{"compound": "WOF3", "space_group": "No. 5", "method": "r2SCAN+U+rVV10", "formation energy per atom [eV per atom]": -2.51}
{"compound": "TlOCN", "space_group": "No. 46", "method": "hybrid DFT (HSE06)", "computed direct band gap [eV]": 3.46}
{"compound": "Si2BON3", "space_group": "No. 167", "method": "DFT (r2SCAN)", "computed direct band gap [eV]": 5.05}
{"compound": "CsNiI3", "space_group": "Pm-3m", "method": "r2SCAN+U", "maximum local magnetic moment [μ_B]": 1.50, "magnetic polarization J [T]": 0.00, "energy of the lowest non-ferromagnetic order relative to the ferromagnetic state [meV per magnetic atom]": -164}
{"compound": "UZrPN2", "space_group": "No. 156", "method": "DFT (r2SCAN)", "formation energy per atom [eV per atom]": -1.60}
{"compound": "Mg2AlSi2N5", "space_group": "P21", "method": "DFT (r2SCAN)", "net magnetization [Bohr magnetons per atom]": 0.00}
{"compound": "CaGa2O4 (calcium gallate)", "space_group": "No. 227", "method": "r2SCAN+rVV10", "density ρ [g/cc]": 4.97, "atomization energy per atom [eV per atom]": 5.23}
{"compound": "Sr2SiS4", "space_group": "No. 11", "method": "hybrid DFT (HSE06)", "computed direct band gap [eV]": 4.17, "measured": "band gap = 4.35 eV (monoclinic P21/m, powder, diffuse reflectance)"}
{"compound": "CrFeGe2", "space_group": "No. 4", "method": "DFT (r2SCAN)", "formation energy per atom [eV per atom]": 0.06}
{"compound": "CaMn(CO3)2", "space_group": "No. 148", "system": "element: Mn", "method": "PBEsol+U+V (U and V by linear response)", "PBEsol+U+V max. site moment [μ_B]": 4.29}
{"compound": "MnSiF6 (manganese fluorosilicate)", "space_group": "No. 163", "method": "r2SCAN+U", "remark": "the magnetic order is undecided", "maximum local magnetic moment [μ_B]": 4.31, "magnetic polarization J [T]": 0.00, "energy of the lowest non-ferromagnetic order relative to the ferromagnetic state [meV per magnetic atom]": 0.0}
{"compound": "FeAuSeI", "space_group": "I212121", "method": "DFT (PBE)", "average volume per atom [Å³ per atom]": 28.7}
{"compound": "Tl2TeCl6", "space_group": "No. 14", "method": "hybrid DFT (HSE06)", "computed direct band gap [eV]": 3.46}
{"compound": "Sr7S2Br10", "space_group": "No. 6", "method": "hybrid DFT (HSE06)", "computed energy gap [eV]": 3.60}
{"compound": "Ni2CuB", "space_group": "No. 63", "method": "DFT (r2SCAN)", "incompressibility [GPa]": 221}
{"compound": "Gd2MnFeC4", "space_group": "Amm2", "method": "DFT (r2SCAN)", "net magnetization [Bohr magnetons per atom]": 1.22}
{"compound": "SrEuH4", "space_group": "No. 11", "method": "r2SCAN+rVV10", "average volume per atom [Å³ per atom]": 13.9}
{"compound": "Cs2SiN2", "space_group": "Ibam", "system": "no spin", "method": "r2SCAN+rVV10", "density ρ [g/cc]": 4.76, "atomization energy per atom [eV per atom]": 3.89}
{"compound": "LaCuBi2", "space_group": "P4/nmm", "method": "DFT (r2SCAN)", "shear modulus [GPa]": 24, "tensile modulus [GPa]": 65}
{"compound": "VO (vanadium monoxide)", "space_group": "No. 194", "method": "r2SCAN+U", "energy of the lowest non-ferromagnetic order relative to the ferromagnetic state [meV per magnetic atom]": -508}
{"compound": "VRhPd2", "space_group": "No. 63", "method": "DFT (r2SCAN)", "density ρ [g/cc]": 10.82, "ΔE vs. competing phases [meV per atom]": 56, "atomization energy per atom [eV per atom]": 4.85, "electronic density of states at the Fermi level N(EF) [per eV per atom]": 0.62}
{"compound": "Cs3TaSnAs4", "space_group": "No. 12", "method": "DFT (r2SCAN)", "net magnetization [Bohr magnetons per atom]": 0.00}
{"compound": "GdThTe6", "space_group": "No. 38", "method": "r2SCAN+rVV10", "net magnetization [Bohr magnetons per atom]": 0.00}
{"compound": "ErRuSn", "space_group": "No. 44", "method": "DFT (PBE)", "density ρ [g/cc]": 10.29, "ΔE vs. competing phases [meV per atom]": -31, "electronic density of states at the Fermi level N(EF) [per eV per atom]": 0.71}